First-principles data

compound & space group & case & measured & theory & remark & result \\
\hline
GaGeNb & Fdd2, orthorhombic & - & - & DFT (r2SCAN) & - & net magnetic moment 0.0 μB per atom \\
half-Heusler yttrium platinum antimonide & - & - & - & DFT (r2SCAN) & - & net magnetic moment 0.0 μB per atom \\
La$_2$SeSn & I4$_1$/amd, tetragonal & - & - & r2SCAN+rVV10 & - & density 6.18 g/cm³; energy above competing phases 11 meV/atom; cohesive energy 5.26 eV/atom; states at Fermi level 0.22 per eV per atom \\
Na2MgMnO4 & P2/m & - & - & r2SCAN+U & - & density 3.89 g/cm³; energy above competing phases 0 meV/atom \\
CuV2O6 & P-1 & - & ordered moment 0.7 μB (triclinic, for Cu, 0 K, powder neutron diffraction with NMR extrapolation) & r2SCAN+U & the magnetic order is undecided & largest atomic moment 0.71 μB; magnetisation 0.11 T; lead of parallel spins over the best other order 0.0 meV per magnetic atom \\
MnO$_{20}$Ru$_4$Sr$_{10}$ & I4/mmm, tetragonal & - & - & PBEsol+DMFT at 600 K & - & magnetic ions' share of the states at the poorer edge of the gap by DMFT, taken as 0 if there is no gap or a wide band sets it 0.00 % \\
AlK$_3$O$_3$ & C2/m, monoclinic & - & - & diffusion Monte Carlo on cohesion (with LDA's fixed nodes, against r2SCAN) & - & correction by diffusion Monte Carlo to the cohesive energy -0.04 eV per atom \\
Hf$_3$N$_8$Nd$_5$ & R$\bar{3}$m, rhombohedral & - & - & DFT (r2SCAN) & 4f levels left out & calculated band gap 0.0 eV \\
MnCuGa & P63/mmc & (11-24) surface & - & DFT (r2SCAN) & - & work function 4.3 eV \\
yttrium aluminum garnet (YAG) & - & - & - & derived from DFT (r2SCAN) & - & band gap of the r2SCAN run from which G0W0 starts 5.10 eV \\
(1 0 0)-oriented olivine-type Ca$_2$S$_4$Sn surface & - & - & - & r2SCAN+rVV10 & - & surface energy 0.7 J/m² \\
CoY$_4$ & Fdd2, orthorhombic & - & - & DFT (r2SCAN) & - & density 4.67 g/cm³; energy above competing phases 69 meV/atom; cohesive energy 4.22 eV/atom; states at Fermi level 0.93 per eV per atom \\